Ga<sub>4</sub>N<sub>2</sub>AsSb [P-4m2, no. 115] by HSE -> calculated VBM–CBM gap 0.00 eV
Ag<sub>4</sub>WO<sub>5</sub> [I4/m, no. 87], (001)-plane biaxial strain: -1% by HSE -> calculated VBM–CBM gap 0.73 eV
Ruddlesden–Popper Sr<sub>3</sub>V<sub>2</sub>O<sub>7</sub> [I4/mmm, no. 139], at 4.5 GPa by MS-B86bl -> calculated VBM–CBM gap 0.00 eV
Cs2BiF6 [Fm-3m] by GGA-PBEsol (remark: doubtful: a missing or small moment may come from starting with too little spin, or none) -> calculated VBM–CBM gap 0.00 eV
Hf4ZrS10 [C2/m], +3% shear strain between [010] and [001] by GW (G0W0 from PBEsol) -> calculated VBM–CBM gap 1.75 eV
Au2HgGeS4 [I-42m] by GGA-PBEsol -> calculated VBM–CBM gap 0.00 eV
InSn [P-6m2] by HSE -> calculated VBM–CBM gap 0.00 eV; vs experimental value: InSn (phase not stated): band gap 0 eV (a metal, no gap)
FePt<sub>12</sub>In<sub>3</sub> [P4/mmm, no. 123] by HSE -> calculated VBM–CBM gap 0.00 eV
PdSiS [Pca2<sub>1</sub>, no. 29] by HSE -> calculated VBM–CBM gap 0.85 eV
cobalt sulfarsenide (CoAsS) [P2<sub>1</sub>/c, no. 14] by HSE -> calculated VBM–CBM gap 0.82 eV; vs experimental value: CoAsS (cobaltite, Pca21): band gap 0.5 eV
calcium orthovanadate (Ca<sub>3</sub>V<sub>2</sub>O<sub>8</sub>) [C2, no. 5] by HSE -> calculated VBM–CBM gap 5.08 eV; vs experimental value: Ca3V2O8 (R3c): optical gap 3.55 eV (powder, UV-vis diffuse reflectance onset)
TaRh [Pm-3m, no. 221], in the unit cell of ScRh by MGGAC -> calculated VBM–CBM gap 0.00 eV; vs experimental value: unstrained TaRh (phase not stated): band gap 0 eV (a metal, no gap)
Zr3TiTa2Ge4 [Amm2] by HSE -> calculated VBM–CBM gap 0.00 eV
K3BAs2 [C2/c] by HSE12 -> calculated VBM–CBM gap 2.21 eV
zinc oxide (ZnO) [P3m1, no. 156], uniaxial strain ∥ [11-20]: +2.4% by LDA -> calculated VBM–CBM gap 0.83 eV; vs experimental value: unstrained ZnO (phase not stated): band gap 3.4 eV (Zn-excess phosphor)
B20 cobalt monogermanide, (001)-plane biaxial strain: -1.2% by HSE -> calculated VBM–CBM gap 0.00 eV; vs experimental value: unstrained CoGe (P213): band gap 0 eV (metallic, no gap)
C<sub>14</sub>H<sub>4</sub>S<sub>12</sub> [P-1, no. 2], at 2 GPa by optB88-vdW -> calculated VBM–CBM gap 0.89 eV
RaIrPtSe<sub>6</sub> [P312, no. 149] by SCAN -> calculated VBM–CBM gap 0.00 eV
Ge<sub>3</sub>Si<sub>3</sub>C<sub>2</sub> [Pm, no. 6], (001)-plane biaxial strain: +1.5% by HSE -> calculated VBM–CBM gap 0.00 eV
Sn<sub>3</sub>PbO<sub>8</sub> [Immm, no. 71], in the unit cell of Mo<sub>3</sub>PbO<sub>8</sub> by vdW-DF-C09 -> calculated VBM–CBM gap 0.00 eV
YZn<sub>2</sub>Ga [Cmcm, no. 63] by WC -> calculated VBM–CBM gap 0.00 eV
CdSiN<sub>2</sub> [R-3m, no. 166], in the unit cell of CdCN<sub>2</sub> by LDA -> calculated VBM–CBM gap 0.00 eV
Mg<sub>3</sub>PN<sub>3</sub> [P6<sub>3</sub>/mmc, no. 194], at 6 GPa by AM05 -> calculated VBM–CBM gap 0.00 eV
YPt2Ge2 [P4/nmm], on the lattice of UPt2Ge2 by GGA-PBEsol -> calculated VBM–CBM gap 0.00 eV